First-principles data

Ni (No. 225)
functional: r2SCAN+rVV10
volume: 10.4 Å³ per atom
observed: volume = 10.94 Å³/atom (293 K, diffraction)

Ta2VN3 (No. 174)
functional: r²SCAN
volume: 10.7 Å³ per atom

3R-NbS2 (No. 160)
functional: rev-vdW-DF2
volume: 19.2 Å³ per atom

InSbSeTe2 (No. 6)
functional: GGA-PBE
volume: 31.8 Å³ per atom

YGaAl2O6 (No. 155)
functional: GGA-PBEsol
volume: 9.7 Å³ per atom

In2Ga4AsN5 (Cm)
functional: GGA-PBE
volume: 14.9 Å³ per atom

Ca3CdO4 (P4/mmm)
functional: SevenNet-l3i5 (machine-learned potential)
volume: 14.0 Å³ per atom

Ga4AsN3 (No. 215)
functional: r²SCAN
volume: 13.8 Å³ per atom

LiBC (No. 194)
functional: GGA-PBE
volume: 7.6 Å³ per atom

ordered Cd0.5Zn0.5Te (No. 160)
functional: GGA-PBEsol
volume: 30.7 Å³ per atom

BaBi2Cl8 (No. 12)
functional: GGA-PBEsol
volume: 25.3 Å³ per atom

Ga2AsSb (P3m1)
functional: PET-OMat-S (machine-learned potential)
volume: 26.9 Å³ per atom

TaMoIr2Si2 (Pmc21)
functional: SevenNet-l3i5 (machine-learned potential)
volume: 14.7 Å³ per atom

BiGaO3 (No. 161)
functional: GGA-PBE
volume: 12.6 Å³ per atom

ZnCd3Cl6Br2 (P3m1)
functional: PET-MAD-S 1.6+D3(BJ) (machine-learned potential)
volume: 24.7 Å³ per atom

NiIr3 (No. 221)
functional: GGA-PBE
volume: 13.8 Å³ per atom

3R-CaSi2 (R-3m)
functional: GGA-PBEsol
volume: 21.9 Å³ per atom
observed: CaSi2 (P-3m1): volume = 22.25 Å³/atom (diffraction)

ordered In0.5Ga0.5Se (No. 8)
functional: PBE+D3(BJ)
volume: 27.0 Å³ per atom

TiGaO3 (No. 161)
functional: GGA-PBE
volume: 10.6 Å³ per atom

Li (No. 225)
functional: SevenNet-0 (machine-learned potential)
volume: 20.2 Å³ per atom
observed: volume = 21.35 Å³/atom (diffraction)

CoCu3 (No. 166)
functional: MEAM (force field)
volume: 11.7 Å³ per atom

delta′-NbN
functional: PET-OMAD-S (machine-learned potential)
volume: 10.4 Å³ per atom
observed: volume = 10.55 Å³/atom (diffraction)

Na2LiCu3Cl6 (No. 157)
functional: GGA-PBE
volume: 22.9 Å³ per atom

CsCl-type AlCo
functional: GGA-PBE
remark: doubtful
volume: 11.6 Å³ per atom